Calculated properties

compound & symmetry & system & method & result & lab value \\
\hline
Sr3Cd2P4 & C2/m & Si substituting for P (8-fold site), 1 in 16 & r²SCAN & unit-cell parameter a 16.15 Å; lattice parameter b 4.344 Å; unit cell dimension c 6.948 Å; avg. dopant–NN distance 2.262 Å; relative change in volume per atom 0.610 % & - \\
CoNiSi4 & Pmmn, No. 59 & - & GGA-PBEsol & unit-cell parameter a 3.767 Å; lattice parameter b 5.341 Å; unit cell dimension c 7.545 Å & - \\
CaLaAuZn & F-43m, No. 216 & - & r²SCAN & unit-cell parameter a 7.393 Å & - \\
LuWO4Cl & P-1 & - & GGA-PBEsol & unit-cell parameter a 6.027 Å; lattice parameter b 6.699 Å; unit cell dimension c 6.731 Å & a = 5.929, c = 6.844 Å (single crystal, single-crystal X-ray diffraction, on the paper's own axes) \\